## strontium aluminum titanium oxide SrAl2TiO6 (R32, rhombohedral), at p = 1.5 GPa
GGA-PBEsol results
volume per atom: 10.0 A^3/atom

## MnFeNi6 (Cmmm), +1.5% biaxial strain in the (001) plane
MEAM (force field) results
volume per atom: 11.4 A^3/atom

## A-type yttrium oxide (P-3m1, trigonal)
PET-MAD-S 1.6 (machine-learned potential) results
volume per atom: 13.6 A^3/atom
lab value: Y2O3 (Ia-3): volume = 14.87 Å³/atom (diffraction)

## Sn2CSe6 (C222, orthorhombic), at p = 4.5 GPa
GGA-PBEsol results
volume per atom: 28.8 A^3/atom

## sodium titanium oxide Na2TiO3 (C2/c, monoclinic), uniaxial strain ∥ [001]: +0.5%
GGA-PBEsol results
volume per atom: 10.9 A^3/atom

## zinc-blende AlP (F-43m), +1.6% biaxial strain in the (110) plane
GGA-PBEsol results
volume per atom: 20.9 A^3/atom

## ordered CdS0.75Se0.25 (Cm, monoclinic)
PET-OMAD-S (machine-learned potential) results
volume per atom: 25.6 A^3/atom

## manganese titanate-II, at p = 8 GPa
rigid-ion Morse (force field) results
volume per atom: 10.3 A^3/atom
lab value: MnTiO3 (R-3) at ambient pressure: volume = 10.89 Å³/atom (diffraction)

## β-bismuth monoiodide
r2SCAN+D3(BJ) results
volume per atom: 40.9 A^3/atom
lab value: volume = 39.78 Å³/atom (diffraction)

## Al3PAsSb (Cm)
GGA-PBE results
volume per atom: 24.7 A^3/atom

## lutetium iron oxide LuFeO3 (Cc, monoclinic)
PBE+U results
volume per atom: 12.2 A^3/atom
lab value: LuFeO3 (Pnma): volume = 10.94 Å³/atom (diffraction)

## AuPdZn2 (Fm-3m)
r²SCAN results
volume per atom: 14.7 A^3/atom

## Al3P2As (P3m1, trigonal), +0.8% biaxial strain parallel to (0001)
GGA-PBE results
volume per atom: 22.0 A^3/atom

## PbZnSSe (P3m1, trigonal)
vdW-DF2 results
volume per atom: 32.0 A^3/atom

## 2H-indium arsenide
PET-MAD-S 1.6 (machine-learned potential) results
volume per atom: 28.4 A^3/atom
lab value: InAs (F-43m): volume = 27.79 Å³/atom (diffraction)

## Sr2NI (strontium nitride iodide) (R-3m, rhombohedral)
GGA-PBE results
volume per atom: 27.6 A^3/atom
lab value: volume = 26.69 Å³/atom (150 K, diffraction)

## ordered Sn0.25Ge0.25Si0.5O2 (Cmm2, orthorhombic), uniaxial strain ∥ [100]: -2%
GGA-PBE results
volume per atom: 9.4 A^3/atom

## ordered ZrSi0.75Ge0.25 (P2/m, monoclinic)
GGA-PBE results
volume per atom: 18.6 A^3/atom

## Ruddlesden-Popper Sr2ZrO4, at p = 4 GPa
GGA-PBE results
volume per atom: 15.3 A^3/atom

## B2 CuZr
GGA-PBE results
volume per atom: 17.5 A^3/atom

## ordered W0.75Mo0.25C (Amm2, orthorhombic)
GGA-PBE results
volume per atom: 10.5 A^3/atom

## ordered SrSnSe1.5Te1.5 (Cm, monoclinic)
GGA-PBEsol results
volume per atom: 31.3 A^3/atom

## ordered W0.5Mo0.5 (Cmmm, orthorhombic), -1.2% biaxial strain parallel to (001)
MACE-MPA-0 (machine-learned potential) results
volume per atom: 15.7 A^3/atom

## ReSTe (R3m, rhombohedral)
r2SCAN+D3(BJ) results
volume per atom: 20.9 A^3/atom
lab value: ReSTe (F-43m): volume = 21.11 Å³/atom (296 K, diffraction)